LDA run on luzonite-type InGa3P4 finished: mean atomic volume = 20.8 Å^3/atom
PET-OMAD-S (machine-learned potential) run on Ca1 Co2 Ge2 [I4/mmm] finished: mean atomic volume = 15.6 Å^3/atom
GGA-PBEsol run on AlB2-type VB2, at 5 GPa finished: mean atomic volume = 7.5 Å^3/atom; vs experiment: VB2 (P6/mmm) at ambient pressure: volume = 7.93 Å³/atom (295 K, diffraction)
GGA-PBEsol run on body-centered cubic Ti finished: mean atomic volume = 16.5 Å^3/atom; vs experiment: volume = 17.68 Å³/atom (298 K, diffraction)
GGA-PBEsol run on C2 Nb1 Ta1 [P4/nmm] finished: mean atomic volume = 11.0 Å^3/atom
r²SCAN run on Cs2 I6 Te1 [Fm-3m], at 2 GPa finished: mean atomic volume = 41.3 Å^3/atom
LDA run on rock-salt PbS, under biaxial strain of +3.6% in the (001) plane finished: mean atomic volume = 26.1 Å^3/atom; vs experiment: unstrained PbS (Fm-3m): volume = 25.91 Å³/atom (150 K, diffraction)
rSCAN run on ScInN2 [P-4m2] finished: mean atomic volume = 15.0 Å^3/atom